Calculated properties

Measurements on unstrained Ag (P63/mmc) find a = 2.886, c = 10 Å (diffraction). Measurements on unstrained Ag (cubic, Fm-3m) find a density of 10.49 g/cm³. According to r²SCAN, 4H-metallic silver (P6$_3$/mmc) (+1.2% strain applied along the [11$\bar{2}$0] axis) has a lattice parameter a of 2.908 Å, a unit cell dimension c of 9.416 Å, a crystal density of 10.30 g/cm³, a mean NN distance of 2.894 Å, a d$_{min}$(Ag–first shell) of 2.894 Å and a distance from Ag to its farthest first-shell neighbor of 2.945 Å. According to rev-vdW-DF2, Al$_3$RuTa$_2$ (P6$_3$/mmc) has a N(E) within ~0.4 eV of E$_F$ of 0.643 states/eV per atom.